DFT results

Task: estimate the HSE03 result for Cu2O (copper(I) oxide) (Pn-3m, No. 224).
Answer: computed band gap 1.79 eV
As measured, Cu2O (Pn-3m) has a band gap of 2.17 eV (0 K, direct).

Task: estimate the PBE0 result for SnGeO4 (P2_1/c, No. 14).
Answer: computed band gap 3.30 eV

Q: What does hybrid DFT (HSE06) give for the (11-20) surface of delafossite CuLaO2 (R-3m, No. 166) (slab thickness = 5.8 Å)?
A: The computed band gap is 2.98 eV.

Task: estimate the r²SCAN+SOC result for the (11-20) surface of SrAlGe (P-6m2) (6.4 Å film).
Answer: computed band gap 0.00 eV
Experiment gives bulk SrAlGe (P-6m2) a band gap of 0 eV (a metal, no gap).

Q: What does DFT-PBE give for the (11-20) surface of Ni2SSe (P-6m2) (7.1 Å film)?
A: The computed band gap is 0.00 eV.

Task: estimate the vdW-DF-C09 result for TiHfC (R3m, No. 160).
Answer: computed band gap 0.00 eV

Task: estimate the DFT-PBEsol result for the (010) surface of TiSi (titanium monosilicide) (Cmmm, No. 65) (slab thickness = 12.3 Å).
Answer: computed band gap 0.00 eV
In the lab, bulk TiSi (Pnma) shows a band gap of 0 eV (metallic, no gap).

Task: estimate the hybrid DFT (HSE06) result for an isolated sheet of Pt2TiTeSSe4.
Answer: computed band gap 0.75 eV

Task: estimate the HSE06@PBE result for the (11-20) surface of Sn2GeSeTe2 (P3m1, No. 156) (slab thickness = 6.4 Å).
Answer: computed band gap 0.88 eV

Task: estimate the DFT-PBEsol result for MoCo5W2 (Cmmm, No. 65).
Answer: computed band gap 0.00 eV

Task: estimate the DFT (r2SCAN) result for RbBSe3 (P2_1/c, No. 14).
Answer: computed band gap 1.88 eV

Q: What does HSEsol give for gamma-cesium lead triiodide?
A: The computed band gap is 3.17 eV.

Q: What does HSE06@PBE give for SnSiGeO6 (P1, No. 1)?
A: The computed band gap is 4.64 eV.

Task: estimate the PW91 result for Tl2BrCl (P4/mmm, No. 123).
Answer: computed band gap 2.23 eV

Q: What does DFT (r2SCAN) give for a film with its surfaces parallel to the (010) planes of InI (indium(I) iodide) (thickness ~12 Å, K replacing the outermost In atoms)?
A: The computed band gap is 1.57 eV.

Q: What does SCAN give for the (11-20) surface of SnPbTe2 (R-3m, No. 166) (slab thickness = 8.9 Å)?
A: The computed band gap is 0.66 eV.

Q: What does HSE06@PBE give for HgCsSbS3 (Cmc2_1, No. 36)?
A: The computed band gap is 1.98 eV.

Q: What does r²SCAN+rVV10 give for a sheet of alpha-SnS (Pnma) (3 layers)?
A: The computed band gap is 1.16 eV.
Experiment gives SnS (orthorhombic monolayer, Pnma) an optical gap of 1.4 eV (monolayer, UV-visible absorption).

Q: What does DFT (r2SCAN) give for the (10-10) surface of TiWGe (P-62m) (6.1 Å film)?
A: The computed band gap is 0.00 eV.

Task: estimate the HSEsol result for the (10-10) surface of 4H-silicon carbide (H-terminated 10.7 Å slab).
Answer: computed band gap 3.47 eV
In the lab, bulk SiC (4H, P63mc) shows a band gap of 3.3 eV (approximate).

Task: estimate the DFT (LDA) result for SnZrSe2S2 (P2/m, No. 10).
Answer: computed band gap 0.00 eV

Task: estimate the HSE06@PBE result for the (100) surface of SrCl2 (strontium chloride) (Pnnm, No. 58) (slab thickness = 13.2 Å).
Answer: computed band gap 6.35 eV
Experimentally, bulk SrCl2 (Fm-3m) has a band gap of 7.5 eV (Cl K and L2).

Q: What does HSE06@PBE give for wurtzite aluminum antimonide (P6_3mc, No. 186)?
A: The computed band gap is 1.58 eV.
In experiments on AlSb (phase not stated), the band gap is 1.6 eV (indirect, conduction minimum at X).

Task: estimate the HSE06@PBE result for NaNbO3 (R3c).
Answer: computed band gap 4.57 eV
As measured, NaNbO3 (Pbcm) has a band gap of 3.78 eV (295 K, spectroscopic ellipsometry).